Simulation summary

cubic Cr2Co in Fd-3m, no. 227, -1% biaxial strain in the (111) plane | HSE06 hybrid DFT | computed band gap Eg 0.00 eV
BSe in R-3m, on the lattice of BS | r²SCAN+D4 (remark: doubtful: a control may not isolate what it is meant to, or may not be quite as described) | computed band gap Eg 2.30 eV
tetragonal hafnium silicate in P4/nbm, no. 125 | r²SCAN-L | computed band gap Eg 4.07 eV [observed: HfSiO4 (amorphous): band gap 6.0 eV]
hexagonal TaMoN2 in P-6, no. 174 | DFT-LDA | computed band gap Eg 0.00 eV
hexagonal ordered In0.25Al0.75Se in P6_3mc, no. 186, at 3 GPa | HSE06+D3(BJ) | computed band gap Eg 1.32 eV
VNiGa in I4mm | HSE06 hybrid DFT | computed band gap Eg 0.00 eV
tetragonal ordered Mg0.5Cd0.25Zn0.25Se in P-4m2, no. 115, -1% biaxial strain in the (110) plane | DFT-LDA | computed band gap Eg 1.36 eV
monoclinic ordered CuAlSe0.5S0.5Te in C2, no. 5, -1.5% uniaxial strain along [010] | DFT (PBEsol) | computed band gap Eg 0.73 eV
B1 niobium carbide | HSE06 hybrid DFT | computed band gap Eg 0.00 eV [observed: band gap 0 eV (NaCl type, a metal, no gap)]
trigonal ordered Ba0.5Ca0.5 in P-3m1, no. 164 | HSE03+SOC | computed band gap Eg 0.00 eV
Li2ScGaTe4 in I-4 | optB88-vdW | computed band gap Eg 1.38 eV
Cu2ZnGeSe4 in I-4 | TPSSh | computed band gap Eg 0.80 eV [observed: band gap 1.38 eV (powder, diffuse reflectance)]